Computed values

Tc2As3P5 (P1) by r²SCAN → volume per atom 17 A^3/atom
SrCuN (P4_2/mmc, No. 131) by PBEsol → volume per atom 17 A^3/atom; vs expt.: SrCuN (Pnma): volume 17.92 Å³/atom (diffraction)
rocksalt GaN, -2% biaxial strain in the (111) plane by MS2 → volume per atom 9 A^3/atom; vs expt.: unstrained GaN (P63mc): volume 11.52 Å³/atom (diffraction)
Ca6TiO8 (Fm-3m, No. 225) by PET-OMat-S (machine-learned potential) → volume per atom 14 A^3/atom
PdSnS4 (C2/m, No. 12) by r²SCAN+D3(BJ) → volume per atom 21 A^3/atom
Sc2O2Se (P-3m1, No. 164) by PET-MAD-S 1.6 (machine-learned potential) → volume per atom 14 A^3/atom
ScAgGa (Amm2, No. 38) by r²SCAN → volume per atom 18 A^3/atom
SrMgSi4 (P6/mmm, No. 191) by MS1 → volume per atom 20 A^3/atom